First-principles data

Crystal; Symmetry; System; experimental value; Theory; V/N [Å3/atom]
cubic sodium antimonide; #225; -; Na3Sb (P63/mmc): volume = 29.48 Å³/atom (diffraction); PET-OMAD-S (machine-learned potential); 25.9
W2Mo; P-3m1; -; -; r²SCAN; 15.8
AuTa; #221; -; -; PET-OMAD-S (machine-learned potential); 17.3
hcp Sc; P63/mmc; at 6 GPa; Sc (P63/mmc) at ambient pressure: volume = 25.00 Å³/atom (diffraction); PET-OMAD-S (machine-learned potential); 21.2
GeInTi2; #194; -; -; GGA-PBEsol; 18.8
Nb3Sb; #223; -; volume = 18.19 Å³/atom (diffraction); GGA-PBE; 18.6
CuAu-ordered AlGaN2; #115; -; -; PBE+D3; 11.0
SbZr; #225; -; -; r²SCAN; 25.0
α-diplatinum silicide; -; -; volume = 15.49 Å³/atom (diffraction); revPBE; 16.0
fluorite-type platinum dialuminide; -; under biaxial strain of +1.6% in the (110) plane; unstrained PtAl2 (Fm-3m): volume = 17.20 Å³/atom (diffraction); GGA-PBE; 17.7
rutile ruthenium dioxide; -; under biaxial strain of +1.5% in the (001) plane; unstrained RuO2 (P42/mnm): volume = 10.46 Å³/atom (diffraction); GGA-PBEsol; 10.5
rock-salt ZrC; Fm-3m; -; volume = 12.98 Å³/atom (298 K, diffraction); AM05; 12.7
IrZr2; #140; -; -; DFT-LDA; 19.2
Sc2BAlN4; R3m; -; -; GGA-PBE; 9.3
In2NP; #156; -; -; PET-OMAD-S (machine-learned potential); 20.2
Cu; Fm-3m; +2% uniaxial strain along [111]; unstrained Cu (Fm-3m): volume = 11.81 Å³/atom (diffraction); PET-OMat-S (machine-learned potential); 11.9
CdTe (cadmium telluride); -; -; volume = 34.01 Å³/atom (diffraction); PET-OMAD-S (machine-learned potential); 34.3
Al3Co; #123; -; -; GGA-PBE; 14.3
BaF4Sr; #123; -; -; PET-OMAD-S (machine-learned potential); 17.6
Ir (iridium); -; +3.6% strain applied along the [001] axis; unstrained Ir (Fm-3m): volume = 14.15 Å³/atom (diffraction); GGA-PBE; 14.7
Ga2YN3; I-4m2; -; -; DFT-LDA; 13.1
ZnO (zinc oxide); #216; +1% strain applied along the [001] axis; unstrained ZnO (P63mc): volume = 11.90 Å³/atom (293 K, diffraction); PET-MAD-S 1.6+D3(BJ) (machine-learned potential); 11.7
D022 Pd3Tl; -; -; volume = 16.11 Å³/atom (diffraction); PET-OMAD-S (machine-learned potential); 16.1
Al2BGaN4; #82; -; -; GGA-PBEsol; 9.4
N4Ti2VZr; #123; -; -; GGA-PBEsol; 9.9
MgO (magnesium oxide); -; under biaxial strain of +1% in the (110) plane; unstrained MgO (Fm-3m): volume = 9.34 Å³/atom (296 K, diffraction); vdW-DF; 10.2
TiTaAl2; Pmmm; -; -; GGA-PBEsol; 16.0
InNb3; #223; -; volume = 18.64 Å³/atom (diffraction); PET-OMAD-S (machine-learned potential); 18.2
C15 LaPt2; -; -; volume = 19.63 Å³/atom (diffraction); GGA-PBE; 20.2
4H hexagonal silver; -; initial space group P63/mmc; volume = 18.04 Å³/atom (diffraction); GGA-PBEsol; 16.7
cubic Rb3Sb; Fm-3m; -; -; r²SCAN; 43.3
AlInN2; #156; under biaxial strain of +1.6% in the (0001) plane; -; AM05; 13.3